We ran r²SCAN+rVV10 on goslarite (ZnSO₄·7H₂O) and found that its V/N is 8.6 Å3/atom.
When gamma-CsPbI₃ is calculated with r²SCAN+rVV10, the V/N is 46.7 Å3/atom. Experiment gives it a volume of 47.46 Å³/atom (295 K, diffraction).
When Na₂ZnSn₂S₆ (space group Fdd2) is calculated with SCAN, the V/N is 25.6 Å3/atom. Experiment gives it a volume of 25.28 Å³/atom (293 K, diffraction).
When Ag₂MoO₄ (space group Fd3̄m) is calculated with rVV10, the V/N is 14.8 Å3/atom. Measurements on it find a volume of 14.45 Å³/atom (298 K, diffraction).
When β-Na2S2 (space group P63/mmc) is calculated with B3LYP, the V/N is 23.1 Å3/atom. Experimentally, Na2S2 (R-3m) has a volume of 26.23 Å³/atom (diffraction).
We ran PBEsol on defect chalcopyrite CdIn2Te4 (space group I-4) and found that its V/N is 34.5 Å3/atom. When it is measured, the volume is 34.10 Å³/atom (diffraction).
We ran HSE06 on GdCd₄O(BO₃)₃ (space group Cm) and found that its V/N is 12.1 Å3/atom. Experiment gives it a volume of 12.04 Å³/atom (293 K, diffraction).
When rock-salt LaP (space group Fm3̄m) is calculated with revTPSS, the V/N is 27.5 Å3/atom. Measurements on LaP (Fm-3m) find a volume of 27.18 Å³/atom (diffraction).
We ran r²SCAN+D3 on beta-SrCN2 (space group R-3m) and found that its V/N is 17.0 Å3/atom. As measured, SrCN2 (R-3m) has a volume of 17.12 Å³/atom (293 K, diffraction).
We ran BLYP on Cs (space group Im-3m) and found that its V/N is 124.5 Å3/atom. Experimentally, it has a volume of 111.66 Å³/atom (78 K, diffraction).
When Eu₃In₂P₄ (space group Pnnm) is calculated with AM05, the V/N is 23.7 Å3/atom. When it is measured, the volume is 25.59 Å³/atom (90 K, diffraction).
When zircon LuVO₄ is calculated with PBE+D3, the V/N is 12.9 Å3/atom. In experiments on it, the volume is 12.80 Å³/atom (298 K, diffraction).
We ran BLYP on pyrite-type RhSe₂ and found that its V/N is 20.2 Å3/atom. Measurements on RhSe2 (Pa-3) find a volume of 17.84 Å³/atom (diffraction).
We ran RPBE on Ba₂TbNbO₆ (space group I4/m) and found that its V/N is 15.9 Å3/atom. In experiments on it, the volume is 15.19 Å³/atom (diffraction).
We ran vdW-DF-cx on CsB3O5 (space group P212121) and found that its V/N is 13.4 Å3/atom. When it is measured, the volume is 13.35 Å³/atom (diffraction).
We ran r²SCAN+rVV10 on CsSbSe₂ (space group P2₁/c) and found that its V/N is 35.2 Å3/atom. When it is measured, the volume is 35.65 Å³/atom (diffraction).
When Y₃Sc₂Al₃O₁₂ (space group Ia3̄d) is calculated with HSE06, the V/N is 11.7 Å3/atom. As measured, it has a volume of 11.55 Å³/atom (diffraction).
We ran PBE+D3 on FeOCl (space group Pmmn) (remark: D3 may have made this false) and found that its V/N is 16.3 Å3/atom. In the lab, it shows a volume of 16.47 Å³/atom (diffraction).
When CsBiGeS4 (space group P21/c) is calculated with SCAN, the V/N is 29.4 Å3/atom. Measurements on it find a volume of 28.72 Å³/atom (153 K, diffraction).
When TlBiS2 (space group R-3m) is calculated with rVV10, the V/N is 27.9 Å3/atom. Experiment gives it a volume of 26.59 Å³/atom (295 K, diffraction).
When SnP₂S₆ (space group R3) is calculated with r²SCAN0, the V/N is 23.7 Å3/atom.
When TiB (space group Pnma) is calculated with PBEsol, the V/N is 10.4 Å3/atom. When it is measured, the volume is 10.67 Å³/atom (diffraction).
We ran HSE06+D3 on greenockite (CdS) and found that its V/N is 24.5 Å3/atom. When it is measured, the volume is 25.12 Å³/atom (diffraction).
When ThSi2-type BaGe₂ is calculated with HSE06, the V/N is 28.0 Å3/atom. As measured, BaGe2 (I41/amd) has a volume of 27.93 Å³/atom (diffraction).